Calculated properties

ordered Ga0.5Al0.5As0.5P0.5 in #24
functional: GFN1-xTB (tight binding)
Γ-point frequency of the computational cell's topmost phonon branch: 393.8 cm-1
mixing energy relative to GaAlP2 and GaAlAs2 in the P-4m2 structure: -26.95 meV/atom

ordered PbS0.5Te0.5 in #25
functional: DFT-r2SCAN
volume: 31.9 Å^3/atom

alpha-GeSe in Pnma, sheet, 1 layer
functional: HSE06@PBE
ionization potential (IP): 4.75 eV
experiment: GeSe (orthorhombic (GeS-type, Pnma)): ionisation energy = 5.47 eV (photoemission)

ordered Zr0.5Ti0.5Ge0.5Si1.5 in #5
functional: DFT-r2SCAN
electronic DOS in a window of about ±0.4 eV centered on the Fermi energy: 0.341 states/eV per atom

beta-Ge3N4 in P63/m, neutral Ge vacancy, 28-atom cell
functional: DFT-PBE
total spin magnetic moment of the cell: 4 Bohr magnetons

iridium ditelluride in #164, I-on-Te substitution (ITe), 1 of 18 replaced
functional: PBE+D3(BJ)
remark: doubtful
electronic DOS in a window of about ±0.4 eV centered on the Fermi energy: 0.484 states/eV per atom

orthorhombic tridymite (silica) in #20, (110) face, 4.4 Å slab
functional: DFT-PBEsol
electron affinity (EA): 2.89 eV
experiment: SiO2 (amorphous): electron affinity = 0.9 eV (300 K, approximate)

ordered Ge2.5Si0.5N4 in #82, neutral Ge monovacancy (VGe) (site 2 of 2), periodic cell with 28 atoms
functional: DFT-PBEsol
average outward relaxation of the first-neighbor shell around the defect: -0.037 Å
largest host-atom relaxation distance: 0.077 Å

niobium titanium oxide (NbTiO4) in #65, (010) face, 3.4 Å slab
functional: MACE-MPA-0 (machine-learned potential)
surface energy σ: 1.07 J/m^2

TiCo4Al in F-43m, neutral Al vacancy, 24-atom cell
functional: DFT-r2SCAN
electronic DOS in a window of about ±0.4 eV centered on the Fermi energy: 0.933 states/eV per atom
degree of spin polarisation around E_F: -44.70 %
total spin magnetic moment of the cell: 20.14 Bohr magnetons
largest on-site spin moment: 1.611 Bohr magnetons

Ge3Si2C in P3m1
functional: DFT-PBE
electronic DOS in a window of about ±0.4 eV centered on the Fermi energy: 0.103 states/eV per atom

WTiS2Te2 in #187, neutral Ti antisite on the Te site (TiTe), periodic cell with 24 atoms
functional: PBE+D3(BJ)
electronic DOS in a window of about ±0.4 eV centered on the Fermi energy: 0.510 states/eV per atom
degree of spin polarisation around E_F: 0.19 %
largest on-site spin moment: 0.518 Bohr magnetons

AlBN2 in #8, (010) face, 5.3 Å slab
functional: DFT-PBEsol
avg. NN distance r_NN: 1.528 Å
film thickness (nucleus to nucleus): 5.758 Å
shortest interatomic distance: 1.344 Å

Si3C2Ge in I-4m2
functional: MACE-MPA-0 (machine-learned potential)
volume: 13.3 Å^3/atom

ordered NbWS3.5Se0.5 in #156, neutral S monovacancy (VS) (site 4 of 7), periodic cell with 36 atoms
functional: GFN1-xTB (tight binding)
remark: doubtful: the average over energy may be far from the value at the Fermi level itself, and can even change the other way
electronic DOS in a window of about ±0.4 eV centered on the Fermi energy: 0.546 states/eV per atom

Sc3B5As7P in #6
functional: DFT-PBEsol
mass per unit volume: 4.744 g/cc
avg. NN distance r_NN: 2.126 Å
lattice constant a: 5.639 Å
b lattice parameter: 3.353 Å
lattice parameter c: 13.94 Å
conventional unit cell angle β: 98.65 degrees